First-principles data

rhombohedral AgAuSrSnCl₆ (R3, rhombohedral) | r²SCAN | mean atomic volume: 29.1 Å³ per atom
SrCa2F6 (P-31m), +1.6% biaxial strain in the (0001) plane | WC | mean atomic volume: 16.7 Å³ per atom
cubic MnNi₂Al (Fm-3m, cubic) | PBEsol | mean atomic volume: 11.6 Å³ per atom
monoclinic Li₂PbGeS₃Se (Cm, monoclinic), ε_biax = +2% in the (010) plane | r²SCAN | mean atomic volume: 22.4 Å³ per atom
tetragonal Sr₂Pt₂GaGe (P4mm, tetragonal) | r²SCAN | mean atomic volume: 24.1 Å³ per atom
ScPdAg4 (F-43m) | vdW-DF2 | mean atomic volume: 20.4 Å³ per atom
monoclinic tantalum monosulfide (Cm, monoclinic) | HSE06 | mean atomic volume: 16.2 Å³ per atom
MgPdInSn (P3m1) | r2SCAN+SOC | mean atomic volume: 22.9 Å³ per atom
trigonal Hg₆S₅Te (P3m1, trigonal) | PET-OMat-S (machine-learned potential) | mean atomic volume: 28.5 Å³ per atom
monoclinic Sr₂SnGaSi (Pm, monoclinic) | PBEsol+D3 | mean atomic volume: 26.3 Å³ per atom
CaMg2PAs (Cm) | PET-MAD-S 1.6 (machine-learned potential) | mean atomic volume: 22.4 Å³ per atom
tetragonal ordered Hf₀.₅Zr₀.₅SiO₄ (I-4, tetragonal), ε_biax = -1.2% in the (001) plane | optPBE-vdW | mean atomic volume: 9.9 Å³ per atom
hexagonal Hf₂AlB₆ (P6/mmm, hexagonal) | LDA+SOC | mean atomic volume: 9.1 Å³ per atom
monoclinic WAlO₄ (C2/m, monoclinic), ε_biax = +2% in the (001) plane | HSE06 | mean atomic volume: 10.0 Å³ per atom; vs measured: unstrained WAlO4 (C2/m): volume = 9.78 Å³/atom (diffraction)
rhombohedral gallium antimonide (R-3m, rhombohedral), uniaxially strained by +1% along [0001] | PET-MAD-S 1.6 (machine-learned potential) | mean atomic volume: 29.2 Å³ per atom
MgHf2Ti (P4/mmm) | PBEsol | mean atomic volume: 20.4 Å³ per atom
hexagonal Pd₂Ge, ε_biax = -1% in the (0001) plane | rev-vdW-DF2 | mean atomic volume: 15.1 Å³ per atom
rhombohedral SrGa₂B₂O₇ (R32, rhombohedral) | SevenNet-l3i5 (machine-learned potential) | mean atomic volume: 15.1 Å³ per atom; vs measured: SrGa2B2O7 (Cmcm): volume = 11.67 Å³/atom (diffraction)
GaP2 (Pa-3) | PET-OMat-S (machine-learned potential) | mean atomic volume: 18.3 Å³ per atom
cubic LiLaScCd (F-43m, cubic) | PBEsol | mean atomic volume: 24.9 Å³ per atom
orthorhombic Li₂CdI₄ (Cmmm, orthorhombic) | r2SCAN+D3(BJ) | mean atomic volume: 30.7 Å³ per atom
LiBiS2 (R-3m), +1.5% biaxial strain in the (0001) plane | LDA | mean atomic volume: 20.5 Å³ per atom
kesterite copper zinc germanium sulfide (I-4, tetragonal), ε_biax = -3% in the (110) plane | PBEsol | mean atomic volume: 17.5 Å³ per atom
ScInAlN3 (P3m1), +2% biaxial strain in the (0001) plane | HSE06 | mean atomic volume: 11.0 Å³ per atom